DFT results

formula  symmetry  system  experimental value  theory  result
WMoGe2Si2  Amm2  (010) surface, 9.3 Å film  -  PBE  mean density of states in a window of roughly ±0.2 eV centred on E<sub>F</sub> 0.509 states/eV per atom
RbBr(110) slab  Pm-3m  t<sub>film</sub> = 5.6 Å  -  RPBE  IP 5.2 eV
LuNi<sub>2</sub>B<sub>2</sub>C(100) slab  I4/mmm  t<sub>film</sub> = 3.4 Å  -  PBEsol  workfunction 4.6 eV
ZrTiNO  R3m  neutral zirconium vacancy defect, 28-atom host supercell, chemical potentials taken from the elemental phases  -  PBEsol  formation energy E<sub>f</sub> 1.0 eV
Ga<sub>3</sub>Al<sub>3</sub>NAs<sub>5</sub>  Pmm2  neutral aluminum vacancy defect (site 3 of 3), 24-atom host supercell, chemical potentials taken from the elemental phases  -  PBE  formation energy E<sub>f</sub> 3.5 eV
MoGeSi  Pmn2<sub>1</sub>  aluminum substituting for germanium (10-fold site), x_Al = 12.5%  -  PBE  lattice parameter a 3.397 Å; b 6.246 Å; lattice parameter c 8.555 Å; ⟨d⟩ from the doped site to its 10 NNs 2.747 Å; ΔV/V (per-atom volumes) -0.078 %
SrCdF<sub>4</sub>(11-20) slab  R-3m  t<sub>film</sub> = 4.0 Å  -  HSE06@PBE  IP 8.8 eV
MgIn<sub>3</sub>Pt<sub>4</sub>Zn<sub>4</sub>  Pmm2  -  -  PBEsol  heat of formation -0.4 eV/atom
LiSr<sub>3</sub>AsO<sub>6</sub>  R-3c  -  -  PBEsol  static dielectric constant 13
Ga3P2As  I-4m2  neutral Ga vacancy (next to 2 As and 2 P), 30-atom cell, from the pure elements  -  PBEsol  formation energy E<sub>f</sub> 3.7 eV
TiCuAl<sub>4</sub>(100) slab  P4/nmm  t<sub>film</sub> = 4.0 Å  -  PBE  mean density of states in a window of roughly ±0.2 eV centred on E<sub>F</sub> 0.762 states/eV per atom
InAs(001) slab  Pa-3  t<sub>film</sub> = 11.1 Å  InAs (F-43m): electron affinity 4.9 eV  WC  electron affinity (EA) 4.3 eV